Calculated properties

Zr₄CN (Imma, No. 74) by r²SCAN -> volume 16.8 A^3/atom
Ni₅GeAs (P4/mmm, No. 123) by r²SCAN -> volume 11.9 A^3/atom
LaNiSb (P6₃/mmc, No. 194) by r²SCAN -> volume 23.8 A^3/atom
Mg2Nb2O7 (C2/m) by r²SCAN -> volume 13.5 A^3/atom
AgAl3As2Te2 (C2) by r2SCAN+rVV10 -> volume 26.2 A^3/atom
Zr₃WN₆ (I2₁3, No. 199) by r²SCAN -> volume 12.5 A^3/atom
Mg₁₄FeVO₁₆ (Pmmm, No. 47) by r2SCAN+U -> volume 9.4 A^3/atom
Sr2GeN2 (Cmce) by r2SCAN+rVV10 -> volume 18.6 A^3/atom; vs experimental value: Sr2GeN2 (P42/mbc): volume = 18.74 Å³/atom (diffraction)
Rb₂Te₂ (Pbam, No. 55) by HSEsol -> volume 38.3 A^3/atom
Ba2SnSe2S2 (Ama2) by r2SCAN+rVV10 -> volume 31.4 A^3/atom
Ta2BN (Cmcm) by r²SCAN -> volume 10.9 A^3/atom
Pd₅BiAs (P4/mmm, No. 123) by r²SCAN -> volume 17.1 A^3/atom
In2TeS2 (Cc) by r2SCAN+rVV10 -> volume 29.1 A^3/atom
calcite-type InBO3 (R-3c) by r²SCAN -> volume 10.5 A^3/atom; vs experimental value: volume = 10.36 Å³/atom (296 K, diffraction)
Mg₃Rh₃Sn (R-3m, No. 166) by r²SCAN -> volume 17.0 A^3/atom
Rb2Zn3O4 (C2/c) by r²SCAN -> volume 15.4 A^3/atom
NaFe2Si2 (I4/mmm) by r²SCAN -> volume 14.7 A^3/atom
Na₂CdPb (F-43m, No. 216) by r²SCAN -> volume 24.9 A^3/atom; vs experimental value: volume = 25.22 Å³/atom (diffraction)
Ba₃IrO₇ (P4/mbm, No. 127) by r²SCAN -> volume 15.8 A^3/atom
BaSnS₃ (Pnma, No. 62) by r2SCAN+rVV10 -> volume 24.4 A^3/atom
Mn₃Fe₄(PO₄)₆ (P-1, No. 2) by r2SCAN+U -> volume 11.8 A^3/atom
TlV₄O₈ (Cm, No. 8) by r2SCAN+U -> volume 11.4 A^3/atom
ErInO₃ (P6₃cm, No. 185) by r2SCANh -> volume 13.6 A^3/atom
beta-TaON (P21/c) by r2SCANh -> volume 10.6 A^3/atom; vs experimental value: volume = 10.66 Å³/atom (diffraction)